Shear modulus: calculated and measured

hcp Re
- calculated, PBE0: 200 GPa
- calculated, GGA-PBE: 174 GPa
- calculated, r²SCAN: 182 GPa
- calculated, r2SCAN+D4: 183 GPa
- calculated, r2SCAN+D3: 185 GPa
- measured: 179 GPa (hcp, 298 K)
- measured: 180 GPa (polycrystal)

microcline (KAlSi3O8)
- calculated, r²SCAN: 31 GPa
- calculated, GGA-PBEsol: 28 GPa
- measured: 28.1 GPa (microcline, single crystal, 298 K)
- measured: 27.2 GPa (microcline, literature value used as rock-model input)

Pd (Fm-3m)
- calculated, vdW-DF2: 25.13 GPa
- calculated, MACE-MPA-0 (machine-learned potential): 46.28 GPa
- calculated, GGA-PBE: 43.39 GPa
- calculated, BEEF-vdW: 46.7 GPa
- calculated, DFT-LDA: 57.05 GPa
- measured: 43.6 GPa (fcc, 298 K, annealed)
- measured: 44 GPa (fcc)

rock-salt RbBr (Fm-3m)
- calculated, HSE: 6.68 GPa
- calculated, GGA-PBEsol: 6.95 GPa
- calculated, HSE06+D3: 7.42 GPa
- calculated, GGA-PBE: 6.34 GPa
- calculated, LAK: 8.05 GPa
- measured: 6.35 GPa (rock salt, single crystal, 300 K, Hill average of measured single-crystal constants, ultrasonic pulse)
- measured: 6.46 GPa (rock salt, single crystal, 300 K, Hill average of measured single-crystal constants, ultrasonic pulse)
- measured: 6.5 GPa (polycrystal, 298 K)

Yb2Si2O7 (C2/m)
- calculated, r²SCAN: 67 GPa
- measured: 62 GPa

MgCd3 (P63/mmc)
- calculated, DFT-LDA: 17 GPa
- measured: 11 GPa (Voigt average from measured stiffnesses)

CaSO4 (Cmcm)
- calculated, GGA-PBEsol: 26.5 GPa
- calculated, GGA-PBE: 30 GPa
- calculated, r²SCAN: 27 GPa
- measured: 29.1 GPa (anhydrite)
- measured: 29.3 GPa (anhydrite, 298 K, Voigt-Reuss-Hill average)
- measured: 33.6 GPa (anhydrite)

diaspore (AlO(OH))
- calculated, PBE0: 120 GPa
- calculated, HSE: 121 GPa
- calculated, PBE+D3(BJ): 119.5 GPa
- calculated, r2SCAN0: 127 GPa
- calculated, vdW-DF3-opt2: 118 GPa
- measured: 117.2 GPa (by Brillouin spectroscopy, on a single crystal)

rutile GeO2
- calculated, revPBE+D3: 125 GPa
- calculated, GGA-PBE: 122.3 GPa
- calculated, HSE: 151 GPa
- calculated, GGA-PBEsol: 132.6 GPa
- calculated, RPBE: 116 GPa
- measured: 150.8 GPa (rutile structure, 298 K, isotropic average)
- measured: 150.9 GPa (rutile, 293 K, Hill average of single-crystal elastic constants, ultrasonic pulse)

AlB2-type TaB2
- calculated, GGA-PBEsol: 214.4 GPa
- calculated, HSEsol: 230 GPa
- calculated, HSE: 216.5 GPa
- calculated, PBE0: 221 GPa
- calculated, r²SCAN: 206 GPa
- measured: 228 GPa (powder)

calcite-type FeCO3
- calculated, GGA-PBE: 41.6 GPa
- calculated, DFT-LDA: 55.7 GPa
- calculated, r²SCAN: 45.7 GPa
- calculated, HSE: 43.3 GPa
- calculated, PBE0: 43.8 GPa
- measured: 51 GPa (siderite, isotropic polycrystal average)

barite (BaSO4)
- calculated, PBE0: 16.2 GPa
- calculated, DFT-LDA: 18.8 GPa
- calculated, GGA-PBEsol: 14 GPa
- calculated, r²SCAN: 20 GPa
- calculated, HSE: 15.7 GPa
- measured: 22.8 GPa (barite)
- measured: 23.8 GPa (barite)
- measured: 22.3 GPa (barite, isotropic polycrystal average)

α-Ti (P63/mmc)
- calculated, DFT-LDA: 37.99 GPa
- calculated, AM05: 41.94 GPa
- calculated, EAM (force field): 37.46 GPa
- calculated, RPBE: 48 GPa
- calculated, PBE0: 84.8 GPa
- measured: 44 GPa
- measured: 44.8 GPa (99.0% Ti)

hcp Tc (P63/mmc)
- calculated, HSE: 132 GPa
- calculated, DFT-LDA: 157 GPa
- calculated, PBE0: 139 GPa
- calculated, r²SCAN: 131 GPa
- calculated, BLYP: 119 GPa
- measured: 124 GPa (hcp, polycrystal, 78 K)
- measured: 122 GPa (hcp, polycrystal, 298 K)

inverse perovskite LiBaF3
- calculated, PBE+D3: 43.08 GPa
- calculated, r²SCAN: 49 GPa
- calculated, SevenNet-0+D3(BJ) (machine-learned potential): 38.51 GPa
- calculated, GGA-PBEsol: 47.75 GPa
- measured: 45.9 GPa (Voigt average of measured elastic constants)

Ga (Cmce)
- calculated, PET-OMAD-S (machine-learned potential): 26.24 GPa
- calculated, r²SCAN: 41.9 GPa
- measured: 37.4 GPa
- measured: 37.5 GPa (pseudotetragonal, 273 K)